Calculated properties

Calculations on LiNbO3-type ZnSnO3 (space group No. 161) with DFT (PBEsol) yield a cell volume per atom of 11.3 Å³ per atom.
With MACE-MPA-0 (machine-learned potential), we obtain for SrPbZr2O6 (space group No. 25) (+1.6% biaxial strain parallel to (010)) a cell volume per atom of 15.4 Å³ per atom.
With PET-OMAD-S (machine-learned potential), we obtain for orthorhombic PbF2 (+3.6% biaxial strain parallel to (001)) a cell volume per atom of 16.4 Å³ per atom. Experimentally, unstrained PbF2 (Pnma) has a volume of 16.01 Å³/atom (diffraction).
Calculations on Ti2AgZn (space group No. 123) with DFT (PBEsol) yield a cell volume per atom of 15.6 Å³ per atom.
Calculations on MgZn2O3 (space group No. 8) (-0.8% biaxial strain parallel to (001)) with PET-OMat-S (machine-learned potential) yield a cell volume per atom of 12.2 Å³ per atom.
Calculations on PbCdSe2 (space group No. 166) with r2SCAN meta-GGA yield a cell volume per atom of 26.0 Å³ per atom.
Calculations on MgO (space group Fm-3m) (+1.5% biaxial strain in the (111) plane) with DFT (PBEsol) yield a cell volume per atom of 9.6 Å³ per atom. When unstrained MgO (Fm-3m) is measured, the volume is 9.33 Å³/atom (298 K, diffraction).
With PBE+U, we obtain for Rb2Mn3ZrF12 (space group No. 166) a cell volume per atom of 19.0 Å³ per atom.
With r2SCAN meta-GGA, we obtain for layered perovskite Li2SrTa2O7 (space group No. 139) (-1.5% uniaxial deformation along [001]) a cell volume per atom of 11.8 Å³ per atom. Experimentally, unstrained Li2SrTa2O7 (I4/mmm) has a volume of 11.83 Å³/atom (diffraction).
With PBE+D3(BJ), we obtain for VSnS2Se2 (space group P3m1) (-1.6% biaxial strain in the (0001) plane) a cell volume per atom of 20.7 Å³ per atom.
Calculations on MoP2 (space group No. 12) (+2% uniaxial deformation along [010]) with DFT (PBEsol) yield a cell volume per atom of 14.5 Å³ per atom.
Calculations on As3Sb (space group No. 6) with PET-OMat-S (machine-learned potential) yield a cell volume per atom of 24.8 Å³ per atom.
With PET-MAD-S 1.6 (machine-learned potential), we obtain for SnP (space group I4mm) (-3% biaxial strain in the (001) plane) a cell volume per atom of 21.4 Å³ per atom.
Calculations on cubic BAs (space group F-43m) with GFN1-xTB (tight binding) yield a cell volume per atom of 13.1 Å³ per atom. Measurements on it find a volume of 13.63 Å³/atom (diffraction).
With r2SCAN meta-GGA, we obtain for HfZrN2 (space group P4/nmm) a cell volume per atom of 11.8 Å³ per atom.
With RPBE, we obtain for InB2Sb2As (space group Imm2) a cell volume per atom of 22.4 Å³ per atom.
Calculations on PbY2ZrO6 (space group No. 121) with DFT (PBEsol) yield a cell volume per atom of 14.2 Å³ per atom.
Calculations on Cu3Au-type PtNi3 with SevenNet-0 (machine-learned potential) yield a cell volume per atom of 12.1 Å³ per atom.
Calculations on Hf2Ti5N7 (space group No. 12) (52% unlike-species pairs, C2/m ordering) with GFN1-xTB (tight binding) yield a cell volume per atom of 9.4 Å³ per atom.
Calculations on ordered NbAs0.5P0.5 (space group No. 9) (+0.8% biaxial strain parallel to (001)) with DFT (PBEsol) yield a cell volume per atom of 16.4 Å³ per atom.
Calculations on ordered In0.75Ga0.25AlO3 (space group No. 146) with DFT (PBEsol) yield a cell volume per atom of 10.0 Å³ per atom.
With DFT (PBEsol), we obtain for TaN (space group No. 189) (-0.75% biaxial strain parallel to (10-10)) a cell volume per atom of 11.1 Å³ per atom. In the lab, unstrained TaN (P-62m) shows a volume of 11.34 Å³/atom (diffraction).
Calculations on Cs4TiSnCl12 (space group No. 123) (at a pressure of 1 GPa) with DFT (PBEsol) yield a cell volume per atom of 28.0 Å³ per atom.
With PET-MAD-S 1.6 (machine-learned potential), we obtain for Mg2CdZnSe4 (space group Pm) (+1% uniaxial strain along [100]) a cell volume per atom of 26.1 Å³ per atom.